Simulation summary

Crystal, Space group, Method, Average volume per atom [Å3/atom], experiment
trigonal Au-In compound AuIn2, P-3m1, DFT (PBEsol), 22.5, AuIn2 (Fm-3m): volume = 22.91 Å³/atom (diffraction)